A15 AlMo$_{3}$ was studied in MACE-MPA-0 (machine-learned potential) (remark: without LO-TO splitting), where its top optical phonon equals 313 cm⁻¹.

Within r²SCAN, NiPd$_{2}$Sc$_{3}$ (P4/mmm, No. 123) (-2% axial strain in the [110] direction) (remark: without LO-TO splitting) is found to have a top optical phonon of 243 cm⁻¹.

CdMg$_{2}$CaO$_{4}$ (Cmmm, No. 65) (-1.5% equibiaxial strain in (001)) was studied in r²SCAN (remark: without LO-TO splitting), where its top optical phonon equals 602 cm⁻¹.

Within r²SCAN, CaInBr3 (Cmcm) (remark: without LO-TO splitting) is found to have a top optical phonon of 209 cm⁻¹.

Within SevenNet-l3i5 (machine-learned potential), LiLuNiSn (F-43m) (+1% biaxial strain in the (001) plane) (remark: without LO-TO splitting) is found to have a top optical phonon of 363 cm⁻¹.

TiBaO$_{3}$ (P2$_{1}$/m, No. 11) was studied in r²SCAN (remark: without LO-TO splitting), where its top optical phonon equals 820 cm⁻¹. Measurements on TiBaO3 (tetragonal perovskite, P4mm) find a highest zone-centre phonon of 520 cm⁻¹ (powder, 300 K, Raman spectroscopy).

Within rVV10, Ge2Bi2O5 (P-3m1) (remark: without LO-TO splitting) is found to have a top optical phonon of 366 cm⁻¹.

stannite-type SnCdCu$_{2}$S$_{4}$ was studied in PET-OMAD-S (machine-learned potential) (remark: without LO-TO splitting), where its top optical phonon equals 335 cm⁻¹.

Within MACE-MPA-0 (machine-learned potential), Ga$_{3}$B$_{4}$P$_{7}$ (I-4m2, No. 119) (pressurized to 3 GPa) (remark: without LO-TO splitting) is found to have a top optical phonon of 526 cm⁻¹.

Within optB88-vdW, SrClBr (R-3m) (on the lattice of BaClBr) (remark: without LO-TO splitting) is found to have a top optical phonon of 153 cm⁻¹.

In$_{4}$TaHf (P4/mmm, No. 123) (-1% equibiaxial strain in (001)) was studied in MACE-MPA-0 (machine-learned potential) (remark: without LO-TO splitting), where its top optical phonon equals 171 cm⁻¹.

orthorhombic NbKO$_{3}$ (+0.8% equibiaxial strain in (010)) was studied in GGA-PBEsol (remark: without LO-TO splitting), where its top optical phonon equals 579 cm⁻¹. In experiments on unstrained NbKO3 (orthorhombic perovskite, Amm2), the highest zone-centre phonon is 602 cm⁻¹ (ceramic, 300 K, Raman scattering).

Within BLYP, NbP$_{2}$ (C2/m, No. 12) (+1% equibiaxial strain in (001)) (remark: without LO-TO splitting) is found to have a top optical phonon of 399 cm⁻¹.

Within GGA-PBEsol, Nb$_{2}$Zr$_{2}$CN$_{3}$ (Cmmm, No. 65) (remark: without LO-TO splitting) is found to have a top optical phonon of 665 cm⁻¹.

CdCaSi (F-43m, No. 216) was studied in GGA-PBEsol (remark: without LO-TO splitting), where its top optical phonon equals 285 cm⁻¹.

Within PET-OMAD-S (machine-learned potential), CaMgO$_{2}$ (Pmmn, No. 59) (remark: without LO-TO splitting) is found to have a top optical phonon of 527 cm⁻¹.